First-principles data

We ran HSE06 hybrid DFT on 2H-WSe2 (P63/mmc) (+4.5% biaxial strain in the (0001) plane, other dimensions held) and found that its theoretical band gap is 0.91 eV. In experiments on unstrained WSe2 (2H, P63/mmc), the band gap is 1.2 eV.
We ran HSE06 hybrid DFT on Al2PAsO8 (Cmmm) (+1.2% shear strain between [001] and [100]) and found that its theoretical band gap is 4.13 eV.
When Rh4Ni (Immm) is calculated with r2SCAN meta-GGA, the theoretical band gap is 0.00 eV.
When Li2TlAsO4 (I-42m) is calculated with HISS+SOC, the theoretical band gap is 4.29 eV.
When BeNaAgSiSe4 (I-4) is calculated with r²SCAN+D4, the theoretical band gap is 2.03 eV.
When TiRh2Al (P4/mmm) is calculated with HSE06 hybrid DFT, the theoretical band gap is 0.00 eV.
We ran HSE06 hybrid DFT on ScPdAg (Cmcm) (+1.5% shear deformation between [010] and [100]) and found that its theoretical band gap is 0.00 eV.
When AgInGeSe4 (I-4) is calculated with PBEsol0, the theoretical band gap is 2.41 eV. Experiment gives AgInGeSe4 (tetragonal) a band gap of 1.58 eV.